GdTl3 (Pm-3m): theory against experiment

Volume: calculated: MACE-MPA-0 (machine-learned potential) 27.62 Å³/atom; PET-OMat-S (machine-learned potential) 27.93 Å³/atom; r²SCAN 26.77 Å³/atom; PBE 27.76 Å³/atom | experiment: 25.79 Å³/atom (diffraction)
Lattice constant a: calculated: PBE 4.806 Å | experiment: 4.696 Å (AuCu3 type, X-ray diffraction); 4.69 Å (diffraction)
Formation energy: calculated: r²SCAN -0.3 eV/atom; PBE -0.25 eV/atom; PET-OMat-S (machine-learned potential) -0.294 eV/atom | experiment: -35.22 kcal/mol, or -0.3818 eV/atom (formation enthalpy, AuCu3 type, 298 K, DTA)